Simulation summary

When Re2BeB2 (Cmmm) is calculated with r²SCAN, the ΔEf is -0.25 eV atom⁻¹. When YCuTe2 (P2/m, No. 10) is calculated with r²SCAN, the ΔEf is -1.06 eV atom⁻¹. We ran r²SCAN on SnMo6S8 Chevrel phase and found that its ΔEf is -0.76 eV atom⁻¹. We ran r²SCAN on Sr2RuH5 (P4/mmm, No. 123) and found that its ΔEf is -0.56 eV atom⁻¹. When Hf4Os6IrGe6 (Im-3m) is calculated with r²SCAN, the ΔEf is -0.52 eV atom⁻¹. When dithallium tritelluride (Tl2Te3) (C2/c, No. 15) is calculated with r²SCAN, the ΔEf is -0.23 eV atom⁻¹. When Tl2Te3 (C2/c) is measured, the formation enthalpy is -90.2 kJ/mol (at 298 K, by electromotive force measurements). We ran HSEsol on Mg3BePo4 (I-42m, No. 121) and found that its ΔEf is -0.58 eV atom⁻¹. When sodium manganate (Na2MnO4) (Cmcm, No. 63) is calculated with r²SCAN+U+rVV10, the ΔEf is -1.58 eV atom⁻¹. In the lab, Na2MnO4 (phase not stated) shows a formation enthalpy of -274 kcal/mol. We ran r²SCAN+rVV10 on Ta3MoSe2 (P4mm, No. 99) and found that its ΔEf is -0.41 eV atom⁻¹. When Ni(ClO4)2 (R-3) is calculated with r²SCAN+rVV10, the ΔEf is -0.19 eV atom⁻¹. When Ag2PdBr6 (C2/m, No. 12) is calculated with r²SCAN+rVV10, the ΔEf is -0.37 eV atom⁻¹. When beta-cesium tin bromide is calculated with r²SCAN+rVV10, the ΔEf is -1.35 eV atom⁻¹.